Computed values

* Na<sub>5</sub>BiO<sub>5</sub> (sodium bismuth oxide) [#12]: DFT (PBEsol) volume 13.9 Å³/atom
* SiH<sub>8</sub> [#119]: vdW-DF-C09 volume 11.7 Å³/atom
* Mg2PbCl6 [P-31m]: PET-MAD-S 1.6 (machine-learned potential) volume 25.3 Å³/atom
* La3AuN3 [P4/mmm]: DFT (PBEsol) volume 17.9 Å³/atom
* Cs<sub>3</sub>K<sub>2</sub>AgSb<sub>2</sub> (cesium potassium silver antimonide) [#166], -1.2% (10-10) biaxial strain: HSE06 hybrid DFT volume 41.9 Å³/atom
* Ti-Au compound TiAu<sub>2</sub> [#139], -1.5% (110) biaxial strain: r2SCAN meta-GGA volume 16.6 Å³/atom [measured: unstrained TiAu2 (I4/mmm): volume 16.74 Å³/atom (diffraction)]
* ordered ZnS<sub>0.25</sub>Se<sub>0.75</sub> [#38]: DFT (PBEsol) volume 21.6 Å³/atom
* Heusler NbCo<sub>2</sub>Al [#225], external pressure of 4 GPa: GAM volume 12.9 Å³/atom